Calculated properties

crystal, space group, system, observed, method, remark, result
Ag2Ga2SSe3, C2, -, -, HSE06, -, "calculated direct gap Eg,dir 1.588 eV"
ordered Ta₀.₅Nb₀.₅W, "Fm3̄m, #225", -, -, PBEsol, -, c44 67.41 GPa; Voigt-Reuss-Hill Poisson ratio ν_VRH 0.357; aggregate compressional wave velocity VP 4.747 km s⁻¹; shear sound speed (polycrystalline) 2.236 km s⁻¹; ΘD (elastic) 294.3 K
MgTiTa, "P4/nmm, #129", "Al_Mg, 12.5% Al", -, PBEsol, -, average DOS within approximately ±0.4 eV of the Fermi level 0.976 states/eV per atom
ScCu5, P6/mmm, "Ag substituting for Cu (6-fold site), 1 in 30", -, LDA, -, average DOS within approximately ±0.4 eV of the Fermi level 0.584 states/eV per atom
ordered Cd₀.₂₅Zn₀.₇₅Se, "Pmm2, #25", "Zn_Cd[0], 32-atom cell", "Cd0.25Zn0.75Se (alloy, F-43m): band gap = 2.46 eV (film, 15 K, photoluminescence)", DD-RSH-CAM, -, calculated widest band gap in the vicinity of the Fermi level 2.575 eV; calculated occupied-unoccupied gap 2.575 eV
WGeSi, I4mm, "neutral O interstitial, 36-atom cell", -, LDA, -, average DOS within approximately ±0.4 eV of the Fermi level 0.227 states/eV per atom
β-LiSn (0 0 1) surface, -, 4.3 Å film, -, HSE06, -, average DOS within approximately ±0.2 eV of the Fermi level 0.461 states/eV per atom
Hf3PtCu2Zn3, P-62m, "Cd substituting for Zn, 11.1% Cd", -, r2SCAN, -, cell length a 6.898 angstrom; lattice parameter c 3.575 angstrom; average nearest-neighbor distance at the 4-coordinate dopant site 2.662 angstrom; volumetric strain based on volume per atom 1.270 %
SrPt₂GaAl (1 0 0) surface, "I4̄m2, #119", 10.5 Å film, -, TM, -, work function Φ 3.7 eV
Hf₄BN₃, "Pm3̄m, #221", "V_B[0], 32-atom cell", -, r2SCAN, -, mean radial shift ⟨Δr⟩ of the defect's first neighbours (negative if inward) 0.038 angstrom; maximum atomic displacement in the host lattice 0.038 angstrom
Ta4Al5, I4/mmm, -, -, HSE06, -, calculated band gap 0.0 eV
AgCu₂Sn₄, -, "(10-11) film, about 7 Å thick (on the ordered crystal's own axes), with Al for the outermost Sn", -, LDA, -, work function Φ 4.2 eV
RaZnPF (1 0 0) surface, "P4/nmm, #129", 8.3 Å film, -, r2SCAN, -, electron affinity 2.3 eV
SrCaSn, "F4̄3m, #216", -, -, SCAN, doubtful: it includes the strain energy of another functional's geometry, E_form -0.7 eV per atom
AgSn2Sb, R-3m, -, -, PET-OMat-S (machine-learned potential), -, c44 30.28 GPa; Voigt-Reuss-Hill Poisson ratio ν_VRH 0.330; aggregate compressional wave velocity VP 3.028 km s⁻¹; shear sound speed (polycrystalline) 1.527 km s⁻¹; ΘD (elastic) 169.9 K
Sr3MgCd3La, I4/mmm, -, -, PET-MAD-S 1.6 (machine-learned potential), -, volume 32 Å³ per atom
LaRu₂Si₂N, "I4/mmm, #139", -, -, r2SCAN, -, volume 16 Å³ per atom
baddeleyite-type HfO₂, -, "Cd_Hf, 25% Cd", -, r2SCAN, -, cell length a 5.320 angstrom; b lattice parameter 5.210 angstrom; lattice parameter c 5.294 angstrom; average nearest-neighbor distance at the 7-coordinate dopant site 2.296 angstrom; volumetric strain based on volume per atom 4.532 %
2H-NbSe₂, -, "P_Se, 1 in 16", -, LDA, "doubtful: the cells may differ in a second way, such as a distortion that only some of them made, so their differences needn't come from the stated change", average DOS within approximately ±0.4 eV of the Fermi level 0.585 states/eV per atom
YMoO₄, "I4₁/amd, #141", -, -, r2SCAN, -, average DOS within approximately ±0.4 eV of the Fermi level 0.326 states/eV per atom; spin polarization near the Fermi level 94.65 %; largest local magnetic moment (spin contribution) 0.508 Bohr magnetons
La₂AgAs₂O, "C2/m, #12", -, -, r2SCAN0, -, calculated band gap 1.2 eV
HgZn2SeTe2, I-4m2, "neutral Te vacancy, 30-atom cell", -, PBE0@PBE, -, calculated widest band gap in the vicinity of the Fermi level 1.919 eV; calculated occupied-unoccupied gap 1.919 eV
NbWMoS6, P3m1, "neutral S-on-W antisite, 36-atom cell", -, rev-vdW-DF2, -, average DOS within approximately ±0.4 eV of the Fermi level 0.366 states/eV per atom
TiNi₂Sn, "Fm3̄m, #225", "Hf_Ti, 1 in 8", -, r2SCAN, -, average DOS within approximately ±0.4 eV of the Fermi level 0.599 states/eV per atom